Calculated properties

## SiGe3 (R3m), -3% biaxial strain in the (0001) plane
r²SCAN results
mean atomic volume: 21.0 Å3/atom

## PbNb2O6 (C2/m)
vdW-DF2 results
remark: doubtful
harmonic average of the effective mass of holes over crystal directions: 0.809 mₑ

## Mg2Si2PAs3 (C2)
r²SCAN results
mean atomic volume: 22.7 Å3/atom

## InS (R-3m), +3% shear strain between [11-20] and [0001]
mTASK results
computed band gap: 2.30 eV
observed: unstrained InS (orthorhombic, Pnnm): band gap 2.11 eV (single crystal, 10 K, optical absorption)

## Ti8Mo2CuNi (No. 139)
PET-OMat-S (machine-learned potential) results
mean atomic volume: 15.6 Å3/atom

## In3GaAl2P6 (No. 156)
r²SCAN results
mean atomic volume: 23.0 Å3/atom

## K2LiGaF6 (No. 225)
r²SCAN results
min. optical phonon freq. at Γ (imag. as negative): 103.2 cm⁻¹
direction-averaged optical dielectric constant: 2.104
polarization-averaged long-wavelength refractive index: 1.450
ne − no: 0.000

## CaZnOS (No. 186)
DSH results
computed band gap: 4.80 eV
observed: band gap 3.7 eV (hexagonal)

## Z-phase NbCrN
HISS results
DOS within ~0.2 eV of EF: 0.276 states/eV per atom

## Sr2Pd (No. 139)
AM05 results
min. optical phonon freq. at Γ (imag. as negative): 54.84 cm⁻¹

## TiZr5 (No. 12)
PET-OMat-S (machine-learned potential) results
formation energy: 0.09 eV per atom

## Ta3NbGa2B2 (No. 8)
HISS results
DOS within ~0.4 eV of EF: 0.252 states/eV per atom
energy of mixing ΔE_mix (reference states: Ta2GaB and Nb2GaB, both in space group R3m): 1.927 meV atom⁻¹

## Ba2Al7Sn (No. 115)
r2SCAN+SOC results
mean atomic volume: 24.6 Å3/atom

## Ti2Co (No. 139), at a pressure of 2 GPa
HSE results
magnetization M: 0.17 μB/atom

## TaIrPdNi (No. 119)
GGA-PBEsol results
DOS within ~0.2 eV of EF: 0.689 states/eV per atom
Fermi velocity averaged over the Fermi surface: 3.230 10⁵ m/s
isotropic shear modulus μ (Hill approximation): 115.1 GPa
polycrystalline Young's modulus (Hill): 302.8 GPa
elastic constant C11: 360.0 GPa
elastic constant C12: 223.3 GPa

## RbCu4S3 (P4/mmm)
revTPSS results
remark: doubtful: the average over energy may be far from the value at the Fermi level itself, and can even change the other way
DOS within ~0.2 eV of EF: 0.533 states/eV per atom

## LaRuC2 (No. 38)
PET-OMat-S (machine-learned potential) results
remark: without LO-TO splitting
maximum zone-center phonon frequency (no LO-TO splitting): 1249 cm⁻¹

## alpha-SrSiO3 (C2/c), -1.6% biaxial strain in the (100) plane
r²SCAN results
mean atomic volume: 14.6 Å3/atom
observed: unstrained SrSiO3 (C2/c): volume 14.92 Å³/atom (293 K, diffraction)

## Pt2CuAl (No. 123)
AM05 results
mean atomic volume: 13.5 Å3/atom

## PdO2F (No. 20), same cell size and shape as NiO2F
HSE results
computed band gap: 0.00 eV

## Tl2GeS (No. 122)
r²SCAN results
mean atomic volume: 30.4 Å3/atom

## Ni9Ga2Ge (No. 164)
HSE results
remark: doubtful
mean atomic volume: 11.3 Å3/atom

## KRhS2 (No. 164)
r²SCAN results
computed band gap: 1.36 eV

## IrSiGe (Pmn21)
r²SCAN results
average bond length from Si to its 6 closest atoms: 2.563 angstrom